Crystal; Space group; Case; Functional; Remark; Result; measured
hexagonal B6N5P; P-6m2; -; r²SCAN+D3(BJ); -; hole mass (harmonic mean over directions) 0.084 m_e; -
monoclinic ordered Mg0.25Cd0.25Zn0.5Te; Cm; -; HSE06@PBE; -; theoretical smallest direct gap 2.047 eV; -
trigonal ordered CuIn0.5Ga0.5O2; P-3m1; at 6 GPa; PBE; -; theoretical smallest direct gap 1.165 eV; -
monoclinic Pd3Ru2NiSi3; Pm; -; LDA; doubtful: it includes the strain energy of another functional's geometry; formation energy -0.53 eV per atom; -
ZnCl2; R-3m; -; rev-vdW-DF2; without LO-TO splitting; highest zone-center phonon frequency 251 cm⁻¹; -
TiPtSe2Te2; -; nanosheet, uniaxial Δa/a_0 = +4%, with a the shortest lattice vector; PBEsol; doubtful; work function 4.40 eV; -
hexagonal TiSiO4; P-6m2; -; r²SCAN; -; formation energy -3.13 eV per atom; -
monoclinic HfPtS4; P2/m; -; PBE+D3(BJ); -; lowest optical phonon at the zone centre (negative if imaginary) -83.30 cm⁻¹; -
orthorhombic ErCrSb3; Pbcm; -; PBE; -; volume 23.7 Å³ per atom; -
monoclinic ordered NiGe0.5Si0.5; P21; (001) biaxial strain, ε = +1.2%; PBEsol; -; "longest distance from Si to its first shell of neighbours 2.898 Å; strain normal to the (001) plane -1.648 %"; -
trigonal B2NP; P3m1; -; MACE-MPA-0 (machine-learned potential); -; "shear modulus (Hill average) 91.62 GPa; Young's modulus (Hill average) 236.3 GPa; elastic constant C11 278.7 GPa; elastic constant C12 108.9 GPa; elastic constant C13 120.5 GPa; elastic constant C33 483.9 GPa"; -
Li4NH; I41/a; -2% biaxial strain in the (100) plane; revPBE+D3(BJ); -; theoretical band gap 2.15 eV; -
monoclinic ZrPtS4; P2/m; (100) biaxial strain, ε = +1.6%; PBEsol; -; theoretical band gap 0.45 eV; -
MnFePd3Ni3; P-4m2; -0.8% biaxial strain in the (100) plane; PBEsol; -; volume 12.4 Å³ per atom; -
rhombohedral ordered NaTa0.5Nb0.5O3; R-3; -; HSE06@PBE; -; theoretical band gap 4.21 eV; -
tetragonal Li3Cr2Zn3; P4mm; (001) biaxial strain, ε = +0.5%; PBE; -; net magnetic moment 0.95 μB per atom; -
SrCr2F10; C2; -; PBE+U; -; largest spin moment on one atom 2.010 μB; -
trigonal FeCoNi; P3m1; uniaxial strain ε = -1% along [0001]; PBEsol; -; net magnetic moment 1.54 μB per atom; unstrained Fe0.333Co0.333Ni0.333 (alloy, Fm-3m): saturation moment per atom 1.702 μB (5 K, SQUID magnetometry)
tetragonal Pb2ZrNbO6; P4/mmm; uniaxial strain ε = +1.2% along [100]; PBEsol; -; "lattice constant c 4.090 Å; density 8.404 g/cm³; mean distance to the nearest neighbour 2.186 Å; shortest distance from Pb to its first shell of neighbours 2.865 Å; longest distance from Pb to its first shell of neighbours 2.927 Å; mean transverse strain -0.522 %"; -
orthorhombic CuS2; Pnnm; uniaxial strain ε = +1.5% along [100]; revPBE; -; volume 17.4 Å³ per atom; unstrained CuS2 (P21): volume 15.46 Å³/atom (293 K, diffraction)
tetragonal ordered Sn0.2Si0.8C; I-4m2; -; MACE-MPA-0 (machine-learned potential); -; bulk modulus 195 GPa; -
trigonal HfNbSi2C4; P3m1; uniaxial strain ε = +0.75% along [0001]; PBEsol; -; volume 12.6 Å³ per atom; -
GeSiC2; P63mc; on the lattice of SnSiC2; GW (G0W0 from PBE); -; theoretical band gap 2.68 eV; -
InGa3S4; P3m1; -; PBE+D3(BJ); without LO-TO splitting; highest zone-center phonon frequency 346 cm⁻¹; -